Task: estimate the hybrid DFT (HSE06) result for Sn9TiO20 (space group C2/m, no. 12).
Answer: calculated bandgap 3.27 eV

Q: What does hybrid DFT (HSE06) give for Sr(N3)2 (space group Fddd)?
A: The calculated bandgap is 5.00 eV.

Task: estimate the DFT (r2SCAN) result for In2Te (space group P-3m1, no. 164).
Answer: calculated bandgap 0.00 eV

Q: What does hybrid DFT (HSE06) give for scheelite-type lithium scandium tetrafluoride?
A: The calculated bandgap is 8.84 eV.

Q: What does hybrid DFT (HSE06) give for SnGd4Se3 (space group R-3m, no. 166)?
A: The calculated bandgap is 0.00 eV.

Q: What does DFT (r2SCAN) give for Li2KAs (space group Pmmn, no. 59)?
A: The calculated bandgap is 1.19 eV.

Task: estimate the DFT (r2SCAN) result for sulvanite VCu3S4.
Answer: calculated bandgap 1.19 eV
As measured, it has a band gap of 1.55 eV (powder, optical spectroscopy).

Q: What does hybrid DFT (HSE06) give for GaZnAsS (space group Pmn2_1, no. 31)?
A: The calculated bandgap is 1.98 eV.

Task: estimate the r2SCAN+rVV10 result for V2O11Se2 (space group C2/c, no. 15).
Answer: calculated bandgap 2.51 eV

Task: estimate the hybrid DFT (HSE06) result for lithium oxychloride (space group Pm-3m, no. 221).
Answer: calculated bandgap 6.43 eV

Q: What does r2SCAN+rVV10 give for Al2GeTe (space group I-42d, no. 122)?
A: The calculated bandgap is 1.30 eV.

Task: estimate the r2SCAN+rVV10 result for chalcopyrite GaAlAs2 (space group I-42d).
Answer: calculated bandgap 1.73 eV

Q: What does QSGW give for palladium pyrophosphate (space group C2/c, no. 15)?
A: The calculated bandgap is 5.01 eV.

Q: What does DFT (r2SCAN) give for chromium tetraboride (space group Im-3m, no. 229)?
A: The calculated bandgap is 0.00 eV.

Task: estimate the hybrid DFT (HSE06) result for CsAlS2 (space group I4/mcm).
Answer: calculated bandgap 4.48 eV

Task: estimate the DFT (r2SCAN) result for NaLaO2 (space group I41/amd).
Answer: calculated bandgap 3.74 eV

Task: estimate the r2SCANh result for BeCdGe2As4 (space group I-4).
Answer: calculated bandgap 1.11 eV

Q: What does DFT (r2SCAN) give for Ga5ZnTi4 (space group P4/m, no. 83)?
A: The calculated bandgap is 0.00 eV.

Q: What does r2SCANh give for wurtzite-derived Mg2SbN3?
A: The calculated bandgap is 2.71 eV.

Task: estimate the hybrid DFT (HSE06) result for NiGe(BO3)2 (space group R-3).
Answer: calculated bandgap 5.72 eV

Task: estimate the hybrid DFT (HSE06) result for ordered MgTe0.8Se0.2 (space group I4/mmm, no. 139).
Answer: calculated bandgap 1.26 eV

Q: What does hybrid DFT (HSE06) give for In3YSe6 (space group R3, no. 146)?
A: The calculated bandgap is 1.07 eV.

Task: estimate the GW (G₀W₀@HSE06) result for Pb2Cs2O3 (space group I2_13, no. 199).
Answer: calculated bandgap 3.37 eV

Q: What does DFT (r2SCAN) give for Ga2GeS (space group I-42d, no. 122)?
A: The calculated bandgap is 1.16 eV.

Task: estimate the r2SCAN+U result for Ni4Bi3LaO12 (space group P1, no. 1).
Answer: calculated bandgap 0.94 eV

Task: estimate the DFT (r2SCAN) result for Ta2Ti3C4 (space group C2/m, no. 12).
Answer: calculated bandgap 0.00 eV

Q: What does hybrid DFT (HSE06) give for CuZn3InS5 (space group P1)?
A: The calculated bandgap is 2.18 eV.

Task: estimate the hybrid DFT (HSE06) result for ordered Cd0.8Zn0.2S (space group R3m, no. 160).
Answer: calculated bandgap 2.23 eV

Q: What does r2SCAN+rVV10 give for orthorhombic silicon diarsenide?
A: The calculated bandgap is 1.17 eV.

Q: What does r2SCAN+U give for Ni3Cs4F10 (space group Cmce, no. 64)?
A: The calculated bandgap is 5.06 eV.

Q: What does G0W0 with spin-orbit coupling give for SnGa2MgN4 (space group I-42m, no. 121)?
A: The calculated bandgap is 2.62 eV.

Q: What does hybrid DFT (HSE06) give for BaAgP (space group P63/mmc)?
A: The calculated bandgap is 0.75 eV.